Calculated properties

BiHf2Sb3 (Fmm2); PBEsol; atomic volume 23.7 Å³ per atom
AgCu2PTe4 (Ama2); PBEsol (remark: doubtful: it relaxed to a cell whose proportions differ from the given one's by over 8%); theoretical bandgap 0.00 eV
ordered HfTe0.25Se0.75 (C2), biaxially strained by +1.6% in the (010) plane, cell otherwise fixed; PBEsol; theoretical bandgap 0.00 eV
InGa3P2Sb2 (Cmm2); PBEsol; modulus of rigidity (Hill average) 33.36 GPa; Hill-averaged Young's modulus 84.52 GPa; ν (Hill average) 0.267; hardness (Vickers, empirical estimate) 5.038 GPa; longitudinal sound velocity vl (polycrystalline) 4.521 km/s; speed of sound (shear waves, polycrystal) 2.550 km/s
CuPd2Zr (I4/mmm); r2SCAN; length of lattice vector a 3.982 Å; c-axis lattice parameter 7.835 Å; ρ_calc 9.826 g cm⁻³; average distance from each atom to its closest neighbor 2.793 Å
Sc2Cr2CSi2 (C2/m), at 8 GPa; r2SCAN; density of electronic states g(E) within roughly 0.2 eV on either side of the Fermi level 0.324 states/eV per atom
KGeO (I4/mmm); HSE06; density of electronic states g(E) within roughly 0.2 eV on either side of the Fermi level 0.214 states/eV per atom
HfPtGe (Pnma); PET-MAD-S 1.6 (machine-learned potential); atomic volume 16.8 Å³ per atom
Cl6CsInV (P312), ferromagnetic alignment; r2SCANh; net spin moment 0.33 μ_B/atom
C4H8N2O3 (P2_1), at 3 gigapascals; r2SCAN+D3(BJ); atomic volume 7.1 Å³ per atom [observed: C4H8N2O3 (P21) at ambient pressure: volume 8.03 Å³/atom (90 K, diffraction)]
Ca2ClFeO3 (P4/nmm), biaxial ε∥ = +2%, (001) plane; SevenNet-l3i5 (machine-learned potential); atomic volume 15.2 Å³ per atom [observed: unstrained Ca2ClFeO3 (P4/nmm): volume 14.44 Å³/atom (diffraction)]
FeGa2Ta2 (P4/mbm); MS-PBEl; net spin moment 0.40 μ_B/atom
Ga2InS6Sc (Imm2); r2SCANh; atomic volume 21.4 Å³ per atom
Ir2Mo5Ti (P-4m2); MACE-MPA-0 (machine-learned potential); atomic volume 15.2 Å³ per atom
Pb4SeTe4Zn (R3m); HSE06; theoretical direct band gap 1.063 eV
Pb3SSe3Zn (Cm); r2SCAN (remark: doubtful); conduction-band effective mass 0.41 m₀